How well do first-principles methods describe vacancy-ordered double perovskite Rb2PbCl6 (Fm-3m)?

Volume: calculated: HSE06 31.71 Å³/atom; PBE 32.76 Å³/atom | expt.: 29.43 Å³/atom (diffraction)
Formation energy: calculated: PBE -1.346 eV/atom; HSE06 -1.398 eV/atom | expt.: -1293 kJ/mol, or -1.489 eV/atom (formation enthalpy, single crystal, 298 K)